Q: What does DFT (LDA) give for GeSiO4 (Cmmm)?
A: The calculated E_g^dir is 2.604 eV.

Task: estimate the HSE06@PBE result for a two-dimensional crystal of LiOH (anhydrous lithium hydroxide) (P4/nmm) (2 layers).
Answer: calculated E_g^dir 5.557 eV

Q: What does DFT-PBE give for Sc5InN6 (C2/m)?
A: The calculated E_g^dir is 1.245 eV.

Task: estimate the WC result for a 2H-elemental silicon(10-10) slab (9.9 Å film, hydrogen-capped).
Answer: calculated E_g^dir 0.740 eV
In experiments on bulk Si (Fd-3m), the smallest direct gap is 3.4 eV (300 K).

Task: estimate the DFT-PBEsol result for a Sr2MgH6(10-10) slab (P-3m1) (14.1 Å film).
Answer: calculated E_g^dir 1.607 eV

Q: What does HSE06@PBE give for a two-dimensional crystal of ZrSSe (P3m1) (1 layer)?
A: The calculated E_g^dir is 2.365 eV.

Q: What does DFT-HSE06 give for a Cd4ZnTe5(100) slab (Imm2) (9.2 Å film)?
A: The calculated E_g^dir is 2.210 eV.
As measured, Cd0.8Zn0.2Te (alloy, F-43m) has an optical gap of 1.57 eV (300 K, transmission cut-on energy, optical transmission).

Q: What does DFT-HSE06 give for Ge5Si (Imm2)?
A: The calculated E_g^dir is 1.286 eV.

Q: What does optB88-vdW give for a two-dimensional crystal of HfZrSn2S8 (Pm) (2 layers)?
A: The calculated E_g^dir is 1.524 eV.

Q: What does PBE0@PBE give for the (100) face of K2S3 (dipotassium trisulfide) (Cmc2_1) (14.7 Å film)?
A: The calculated E_g^dir is 3.090 eV.

Task: estimate the HSE06@PBE result for the (001) face of galena (lead sulphide) (11.7 Å film).
Answer: calculated E_g^dir 1.544 eV
Experimentally, bulk PbS (rocksalt, Fm-3m) has a smallest direct gap of 0.41 eV (300 K, direct).

Q: What does DFT-r2SCAN give for the (11-20) surface of CdZnSe2 (P3m1) (6.2 Å film)?
A: The calculated E_g^dir is 2.362 eV.
In experiments on bulk CdZnSe2 (alloy, F-43m), the band gap is 2.1 eV (experimental value quoted from Adachi's 2009 compilation).

Q: What does DFT (LDA) give for a (110) film of GaP (about 8 Å thick, with Sb for the outermost P) (remark: doubtful: the gap is so narrow that the bands may be crossed or inverted)?
A: The calculated E_g^dir is 0.540 eV.

Q: What does PBE0@PBE give for an InAlN2(11-20) slab (P3m1) (4.9 Å film)?
A: The calculated E_g^dir is 2.527 eV.
When Al0.5In0.5N (alloy, wurtzite, P63mc) is measured, the optical gap is 2.56 eV (film, sputtered on sapphire, degenerate n-type 10^20-10^21 cm-3, Burstein-Moss shifted).

Q: What does DFT-HSE06 give for a (110) slab of MgO (magnesium monoxide) (about 10 Å thick, with Zn for the outermost Mg)?
A: The calculated E_g^dir is 2.671 eV.

Q: What does HSE06+D3(BJ) give for a K2Pb2Si2O7(10-10) slab (P-3) (14.9 Å film)?
A: The calculated E_g^dir is 4.241 eV.

Task: estimate the HSE06@PBE result for a two-dimensional crystal of BiSbSeTe2 (C2/m) (2 layers).
Answer: calculated E_g^dir 0.723 eV

Task: estimate the DFT-PBE result for Mg2ZnSi3N6 (Cm).
Answer: calculated E_g^dir 1.190 eV

Q: What does HSE06@PBE give for a (0001) slab of CdSnO3 (cadmium metastannate) (about 15 Å thick (on the ordered crystal's own axes), with Sr for the outermost Cd)?
A: The calculated E_g^dir is 3.227 eV.

Q: What does PBE0@PBE give for an AlGaN2(11-20) slab (P3m1) (6.3 Å film)?
A: The calculated E_g^dir is 4.264 eV.

Q: What does DFT (LDA) give for the (100) face of AlTaO4 (aluminum orthotantalate) (I-4m2) (5.7 Å film)?
A: The calculated E_g^dir is 1.897 eV.

Task: estimate the HSE06@PBE result for the (001) face of NaCl (common salt) (14.0 Å film).
Answer: calculated E_g^dir 6.379 eV
In the lab, bulk NaCl (Fm-3m) shows a band gap of 8.97 eV.

Task: estimate the DFT (LDA) result for a two-dimensional crystal of 6H-cadmium diiodide (P-3m1) (2 layers).
Answer: calculated E_g^dir 2.348 eV
Experimentally, CdI2 (P63mc) has a smallest direct gap of 3.8 eV (at an unstated temperature, by optical reflectivity, on a single crystal).

Task: estimate the HSE06@PBE result for a (100) slab of Mg2Ge3O8 (about 10 Å thick (on the ordered crystal's own axes), with Sn for the outermost Mg).
Answer: calculated E_g^dir 4.728 eV